DFT results

PBE0@PBE run on K₃Ta₂NbO₉ [No. 123], +6.75% shear deformation between [100] and [001] finished: computed band gap = 4.07 eV
PW91 run on GaAl3N4 [Cm], +1% biaxial strain in the (001) plane, other dimensions held finished: computed band gap = 3.35 eV; vs measured: Al0.75Ga0.25N (alloy, wurtzite, P63mc): band gap 5.25 eV (film, 300 K, deep-UV photoluminescence)
DFT (r2SCAN) run on La₂BiAlO₆ [No. 123], P = 3 GPa finished: computed band gap = 0.00 eV
DFT-PBEsol run on ordered Ge₀.₅Si₀.₅O₂ [No. 3], cell parameters taken from SnSiO₄ finished: computed band gap = 3.84 eV
r2SCANh run on Cu₂O [No. 224], ε_biax = -1.2% in the (111) plane finished: computed band gap = 1.53 eV; vs measured: unstrained Cu2O (Pn-3m): band gap 2.02 eV
DFT-PBE run on Cd₂ZnSSe₂ [No. 119] finished: computed band gap = 0.77 eV
hybrid DFT (HSE06) run on ordered Zr₀.₅Ti₀.₅O₂ [No. 7], ε_biax = -3.6% in the (010) plane finished: computed band gap = 4.31 eV; vs measured: unstrained Zr0.5Ti0.5O2 (alloy, Pbcn): band gap 3.65 eV (diffuse reflectance at room temperature)
GW (G0W0 from PBE) run on ordered Sn₀.₅Si₀.₅O₂ [No. 65], ε_biax = +2.4% in the (010) plane finished: computed band gap = 3.41 eV
DFT (r2SCAN) run on TaVO5 [P21/m], on the lattice of TaNbO5 finished: computed band gap = 1.50 eV
mBJ run on wurtzite AlSb finished: computed band gap = 1.48 eV; vs measured: AlSb (phase not stated): band gap 1.6 eV (indirect, conduction minimum near X)
DFT (r2SCAN) run on high quartz (SiO₂), uniaxially strained by +1% along [0001] finished: computed band gap = 6.26 eV; vs measured: unstrained SiO2 (hexagonal, P3121): band gap 8.9 eV (direct)
PBE0 run on SnSSe [No. 156], P3m1 configuration, 10% heteroatomic pairs finished: computed band gap = 1.84 eV; vs measured: SnSSe (alloy, P-3m1): band gap 1.59 eV (nanostructure, diffuse reflectance)